Simulation summary

DFT-r2SCAN predicts that Na2MoO3(TeO3) [R3] has an enthalpy of formation of -1.83 eV atom⁻¹.
r2SCAN with spin-orbit coupling predicts that SiH2 [Cmcm, no. 63] has a r2SCAN spin splitting at the valence band maximum of 0.000 meV, a Rashba parameter at the VBM (r2SCAN) of 0.00 eV Å, a CB-edge spin splitting Δc from r2SCAN of 0.000 meV, an αR (CBM, r2SCAN) of 0.00 eV Å and a valley splitting at the valence band maximum (r2SCAN) of 0.000 meV.
DFT-PBEsol gives NaLi2PtH3 [P4/mmm] a computed band-gap energy of 0.00 eV.
r2SCAN+rVV10 gives KIr2Sb2 [I4/mmm, no. 139] an average volume per atom of 24.7 A^3/atom.
DFT-r2SCAN gives AgVO3 [R3c, no. 161] (remark: without LO-TO splitting) a maximum zone-center phonon frequency (no LO-TO splitting) of 886 cm⁻¹. Experiment gives AgVO3 (C2/c) a highest zone-centre phonon of 930 cm⁻¹ (powder, ATR-FTIR).
DFT-r2SCAN gives CaBiO2Cl [P21/m, no. 11] a static dielectric constant κ of 12.8.
PBEsol with the coupling to phonons gives BaPtGe3 [I4mm, no. 107] a Sommerfeld coefficient of 4.76 mJ/(mol K²).
DFT-r2SCAN predicts that BaMn2As2 [I4/mmm, no. 139] has an effective hole mass mh* along the direction of largest mass of 1.90 m_0, an energy separation between the highest and second-highest valence bands at the VBM k-point of 0.25 eV, a closest approach in energy of the next band to the lowest conduction band in the vicinity of the CBM of 0.05 eV and a minimum energy spacing between the highest and second-highest valence bands near the band edge of 0.09 eV.
DFT-r2SCAN predicts that BiGaO3 [P63, no. 173] has an average volume per atom of 14.2 A^3/atom.
r2SCAN+rVV10 gives Na2TeO3 [P21/c] an average effective mass of the heavier carrier of 1.19 m_0 and a heavier-to-lighter carrier mean effective mass ratio of 1.02.
r2SCAN+U predicts that Li4Ni3FeO8 [R-3m, no. 166] has an average volume per atom of 8.5 A^3/atom.
linear response in r2SCAN predicts that SrTl2 [P63/mmc, no. 194] has an electron-phonon mass enhancement parameter λ of 0.25.
r2SCAN+rVV10 predicts that KWO2N [C2/c, no. 15] has an energy below which phonons contribute 90% of the ionic screening of 125 meV.
rev-vdW-DF2 gives SbTeI [C2/m, no. 12] a total magnetic moment per atom of 0.00 μB per atom.
r2SCAN, averaged at 300 K gives LuAsO4 [I41/a] an average hole effective mass of 3.39 m_0.
DFT-HSE06 gives Na2AgSb [Cmcm, no. 63] a computed band-gap energy of 1.06 eV.
r2SCAN+rVV10 predicts that SrCa2Bi2 [P-3m1, no. 164] (temperature: 300) has a LTC in the direction of easiest heat flow at 300 K from the phonon Boltzmann equation at the r2SCAN level of 2.75 W/(m·K), a lowest directional κL at 300 K (r2SCAN, phonon BTE) of 2.50 W/(m·K), a κL anisotropy (max/min) at 300 K from the r²SCAN phonon BTE of 1.10, a lattice contribution to the thermal conductivity at 300 K (directional average, single isotope per element, r2SCAN + BTE) of 2.59 W/(m·K), an average relative linewidth ⟨Γ/ω⟩ at 300 K from the r2SCAN phonon Boltzmann equation of 1.7 % and a phonon mean free path at 50% cumulative lattice thermal conductivity at 300 K (BTE, r2SCAN) of 46.7 nm.
DFT-r2SCAN gives LaCd2 [P6/mmm] an average volume per atom of 26.8 A^3/atom.
r2SCAN+rVV10 predicts that InGa2Se3 [C2/c] has an effective hole mass mh* along the direction of largest mass of 1.73 m_0, an energy separation between the highest and second-highest valence bands at the VBM k-point of 1.23 eV, a closest approach in energy of the next band to the lowest conduction band in the vicinity of the CBM of 0.42 eV, a minimum energy spacing between the highest and second-highest valence bands near the band edge of 1.03 eV, a magnitude of the exchange splitting of the conduction band edge of 0.00 eV and a splitting between the spin-up and spin-down valence band maxima of 0.00 eV.
DFT-PBEsol predicts that Pt2CuZn [Fm-3m, no. 225] has a ρ of 15.96 g/cm³ and an electronic density of states at the Fermi level N(EF) of 0.17 per eV per atom.
r2SCAN+rVV10 gives AlOBr [Pmmn, no. 59] an average volume per atom of 16.4 A^3/atom.
DFT-r2SCAN predicts that MgIr3Al2 [Cmmm, no. 65] has an enthalpy of formation of -0.89 eV atom⁻¹.
r2SCAN+rVV10 gives Li4Ga3Si3O12Cl [P-43n] a ρ of 3.01 g/cm³, a ΔE vs. competing phases of 12 meV per atom and a cohesive energy of 5.42 eV atom⁻¹.
DFT-r2SCAN predicts that Rb2CaSnF6 [R-3, no. 148] has a ρ of 3.93 g/cm³, a ΔE vs. competing phases of 83 meV per atom and a cohesive energy of 4.34 eV atom⁻¹.
r2SCAN+rVV10 gives BaCd3Te4 [P3121, no. 152] a ρ of 5.60 g/cm³ and a cohesive energy of 2.88 eV atom⁻¹.
DFT-r2SCAN gives K2Sn2Ge2O7 [P-3m1, no. 164] an average volume per atom of 17.0 A^3/atom.
DFT-HSE06 predicts that CuHgSeCl [Pbam] has a computed Eg (direct) of 1.59 eV.
DFT-HSE06 predicts that PbSnS2 [P21, no. 4] has a computed Eg (direct) of 1.49 eV.
DFT-r2SCAN predicts that Zr3Zn [P4/mmm, no. 123] has a ρ of 6.69 g/cm³, a ΔE vs. competing phases of 29 meV per atom and an electronic density of states at the Fermi level N(EF) of 1.03 per eV per atom.
DFT (LDA) predicts that Mo2AlSi3 [C2, no. 5] has an absorption length at 30.4 nm (TDDFT) of 16.8 nm, an absorption length at 58.4 nm (TDDFT) of 20.6 nm, a TDDFT reflectance at 30.4 nm of 0.66 % and a TDDFT reflectance at 58.4 nm of 29.2 %.
DFT-HSE06 gives HgReO4 [P-1, no. 2] a computed band-gap energy of 3.54 eV.
DFT-PBEsol gives Be2ThB2O7 [Pmn21] an ion-clamped dielectric constant of 4.13, a frequency of the lowest Γ-point optical mode of 66 cm⁻¹, a highest zone-centre vibrational frequency including the LO shift of 1182 cm⁻¹ and an average frequency of the IR-active modes of 117 cm⁻¹.